DFT results

With HSE, we obtain for In2Al5As4P3 in R3m an electron effective mass of 0.34 m₀.

With GGA-PBEsol, we obtain for Bi₂La₄PSb in P2/m a N(E) within ~0.4 eV of EF of 0.259 states/eV per atom.

Calculations on Mg2Al2Te4Se in P-3m1 (+0.5% uniaxial strain along [1-100]) with vdW-DF2 yield an average volume per atom of 31.4 A^3/atom.

With HSE, we obtain for Zr2Ni2Si in Immm a N(E) within ~0.2 eV of EF of 0.601 states/eV per atom.

Calculations on Zn2Hg2SSeTe2 in Fmm2 with AM05 yield a formation energy of -0.33 eV/atom.

With rVV10, we obtain for AlCrS₃ in Cmc2₁ a frequency of the lowest Γ-point optical mode (negative values denote imaginary frequencies) of 79.35 1/cm.

Calculations on Mg₃Zr in P4/mmm with r2SCAN-L yield an average volume per atom of 21.7 A^3/atom.

With PET-OMat-S (machine-learned potential), we obtain for Ca3Li2Zn2P4 in P-3m1 a formation energy of -0.87 eV/atom.

With HSE, we obtain for In2Te5 in I4/m (-4.5% biaxial strain in the (001) plane, other dimensions held) a theoretical band gap of 1.23 eV.

Calculations on F₄In₃LuO₄ in P1 with r2SCAN50+SOC yield a theoretical band gap of 6.42 eV.

Calculations on η-AuSn₄ in Ccce with mBEEF yield a N(E) within ~0.4 eV of EF of 0.413 states/eV per atom.

With MACE-MPA-0+D3(BJ) (machine-learned potential), we obtain for Bi4Te4SeS in P2/m a formation energy of -0.34 eV/atom.

With r²SCAN, we obtain for BiIn₄NP₂ in P3m1 a frequency of the lowest Γ-point optical mode (negative values denote imaginary frequencies) of 22.76 1/cm.

With HSE03, we obtain for NTi₂ in P3̄m1 an average volume per atom of 12.2 A^3/atom. As measured, NTi2 (I41/amd) has a volume of 12.58 Å³/atom (diffraction).

Calculations on CGa₃ in R3̄m with GGA-PBEsol yield a frequency of the lowest Γ-point optical mode (negative values denote imaginary frequencies) of 32.12 1/cm.

With r²SCAN, we obtain for ordered Mg₀.₂Hg₀.₈Te in R3m a frequency of the lowest Γ-point optical mode (negative values denote imaginary frequencies) of 15.99 1/cm, an average κL at 300 K of 1.080 W/(m·K), a phonon thermal conductivity perpendicular to the c-axis at 300 K of 1.274 W/(m·K) and an orientation-averaged phonon thermal conductivity at 300 K for isotopically pure material of 1.085 W/(m·K).

With r²SCAN, we obtain for BaAs in P-6m2 a formation energy of -1.26 eV/atom.

Calculations on Lu₂N₃Zr in P3̄m1 with SevenNet-l3i5 (machine-learned potential) yield a highest zone-center phonon frequency of the computed cell of 556.8 1/cm.

With SevenNet-l3i5 (machine-learned potential), we obtain for In₂Mg in I4/mcm a GH of 7.20 GPa, a VRH Young's modulus of 20.10 GPa, an elastic stiffness constant C11 of 39.98 GPa, an elastic stiffness constant C12 of 33.78 GPa, an elastic stiffness constant C13 of 24.84 GPa and an elastic stiffness constant C33 of 43.78 GPa.

Calculations on Ti2Fe in Cmcm with DFT-LDA (remark: doubtful: it includes the strain energy of another functional's geometry) yield a formation energy of -0.33 eV/atom.

Calculations on ordered In₀.₅Ga₀.₅S in R3m with rVV10 yield a formation energy of -0.66 eV/atom.

Calculations on Mo₈Ta in I4/mmm (pressurized to 3 GPa) with EAM (force field) (remark: without LO-TO splitting) yield an ω_max(Γ) of 257 1/cm.

Calculations on B₂Co₂Nb in I4/mmm with GAM yield a N(E) within ~0.2 eV of EF of 0.704 states/eV per atom.

Calculations on Co3PtNi2 in P3m1 with HSE (remark: doubtful: the cell isn't fully relaxed) yield a theoretical band gap of 0.00 eV.